First-principles data

SnFBr [P21/m, monoclinic] by r²SCAN+rVV10 → cell parameter a 6.188 Å, b lattice parameter 4.343 Å, c-axis lattice parameter 6.358 Å
Si6GeSn5 [Cm, monoclinic], neutral Ge on the Sn site (GeSn) (site 3 of 5), calculated in a cell of 36 atoms by HISS → density of electronic states g(E) within roughly 0.4 eV on either side of the Fermi level 0.038 states/eV per atom
PtCu4 [I4/mmm, tetragonal], (101)-oriented surface, slab thickness = 10.8 Å by r²SCAN+SOC → density of electronic states g(E) within roughly 0.2 eV on either side of the Fermi level 0.397 states/eV per atom
CsKMg2Sb2 [P4mm, tetragonal], neutral missing Sb atom (VSb) (site 2 of 2), calculated in a cell of 24 atoms by r²SCAN → average outward movement of the atoms coordinating the defect site -0.065 Å, maximum host-atom displacement Δr_max 0.149 Å
half-Heusler TiPtGe [F-43m], Mg substituting for Pt, 1 in 8 by r²SCAN → computed E_LUMO − E_HOMO 0.000 eV
tetragonal LaVO4, substitutional Ti on the vanadium site (Ti_V), 1 of 6 replaced by vdW-DF-cx → M_tot per cell 0.998 μ_B, max. atomic spin moment m_s 0.160 μ_B
Li4CuNCl2 [Immm], (010) surface, 14.7 Å film by HSE → computed VBM–CBM gap 0.92 eV
Y2Pt4NiAl3 [P-4m2, tetragonal] by r²SCAN → cell parameter a 4.053 Å, c-axis lattice parameter 10.80 Å
La5InTe4 [I4/m], neutral In interstitial, 30-atom cell, from the pure elements by GGA-PBEsol → E_f 2.53 eV
MgPd5Ag4 [P4/mmm] by GGA-PBEsol → single-crystal elastic constant C33 155.1 GPa, single-crystal elastic constant C44 91.91 GPa, Voigt-Reuss-Hill Poisson ratio ν_VRH 0.383
Pd2B [Pnnm, orthorhombic], (001)-oriented surface, slab thickness = 4.7 Å by GGA-PBEsol → surface energy 2.20 J/m²
Fe2Pt2Ni5, thin (100)-oriented layer, approximately 12 Å thick, indexed in the ordered unit cell, with Co on the outermost Ni sites by LDA → total magnetic moment per atom 1.28 μB per atom
CaPtSn [P31m, trigonal], neutral C interstitial defect (C_i), calculated in a cell of 27 atoms by LDA → density of electronic states g(E) within roughly 0.4 eV on either side of the Fermi level 0.482 states/eV per atom
ThIrBi [F-43m, cubic], (110)-oriented surface, slab thickness = 9.6 Å by GGA-PBEsol → surface energy 1.14 J/m²
Y2PdGa7 [P4mm, tetragonal], neutral missing Y atom (VY) (next to 16 Ga), 30-atom supercell, referenced to the pure elements by GGA-PBEsol → E_f 2.77 eV
FePt2Ni8 [C2/m], (100) surface, 12.3 Å film by GGA-PBEsol → average nearest-neighbor distance 2.426 Å, distance between the top and bottom atomic planes of the slab 11.51 Å, closest atom–atom distance 2.369 Å
Pt6AuCu5 [Immm, orthorhombic] by EAM (force field) → cell volume per atom 13.4 Å3/atom
Sc2BiTe [R-3m, rhombohedral], (11-20)-oriented surface, slab thickness = 4.2 Å by HSE → work function φ 3.50 eV
LiFeAl2O6 [C2/m, monoclinic], (010)-oriented surface, slab thickness = 4.2 Å by r²SCAN+rVV10 (remark: not the ground state) → total magnetic moment per atom 0.30 μB per atom
Ti4O7 [P-1, triclinic] by r²SCAN → density of electronic states g(E) within roughly 0.4 eV on either side of the Fermi level 0.488 states/eV per atom, spin polarization near E_F 30.61 %, max. atomic spin moment m_s 0.390 μ_B
Pb2CdS3 [Imm2, orthorhombic], (100)-oriented surface, slab thickness = 10.6 Å by r²SCAN+rVV10 → ionisation energy 4.59 eV
Cs2WBr6 [Fm-3m, cubic], (111)-oriented surface, slab thickness = 6.1 Å by r²SCAN → computed VBM–CBM gap 0.00 eV
CsCl-type YbZn, substitutional Au on the Zn site (AuZn), 1 of 16 replaced by r²SCAN+D3(BJ) (remark: doubtful) → density of electronic states g(E) within roughly 0.4 eV on either side of the Fermi level 4.227 states/eV per atom
In2Ga5P6As [P1, triclinic], neutral missing Ga atom (VGa) (site 1 of 5), 42-atom supercell, referenced to the pure elements by GGA-PBEsol (remark: doubtful) → E_f 3.98 eV
In4GaAs5 [I-4, tetragonal], (100)-oriented surface, slab thickness = 9.5 Å by HSEsol → computed VBM–CBM gap 1.25 eV; vs measured: In0.8Ga0.2As (alloy, zinc blende, F-43m): band gap 0.52 eV (film, 300 K, photoluminescence)
YFeIrSi2 [I-4m2, tetragonal], (100)-oriented surface, slab thickness = 8.0 Å by r²SCAN → density of electronic states g(E) within roughly 0.2 eV on either side of the Fermi level 0.516 states/eV per atom, spin polarization near E_F -26.70 %, max. atomic spin moment m_s 2.731 μ_B
Ti6CuRhPt4 [I4/mmm, tetragonal] by BLYP (remark: doubtful: it includes the strain energy of another functional's geometry) → formation energy from the elements -0.72 eV atom⁻¹
Ca2LaIr [Pnma], (010) surface, 14.4 Å film by r²SCAN+SOC → density of electronic states g(E) within roughly 0.2 eV on either side of the Fermi level 0.795 states/eV per atom
Sc6AsSe5 [C2/m] by GGA-PBEsol → computed VBM–CBM gap 0.00 eV
HHgOF [P212121, orthorhombic], substitutional Br on the O site (BrO), 1 of 8 replaced by rVV10 → computed width of the largest electronic gap close to E_F 0.621 eV, computed E_LUMO − E_HOMO 0.000 eV
VMnAl2 [P4/mmm, tetragonal], substitutional Co on the Mn site (Co_Mn), 1 of 8 replaced by PBEsol+DMFT → largest paramagnetic-state d-shell local moment at long times 2.404 μ_B, largest unscreened (instantaneous) d-shell local moment 2.836 μ_B
Sr2Ag4ZnAl3 [P-4m2, tetragonal], neutral missing Al atom (VAl) (5-fold site), calculated in a cell of 40 atoms by LDA → density of electronic states g(E) within roughly 0.4 eV on either side of the Fermi level 0.527 states/eV per atom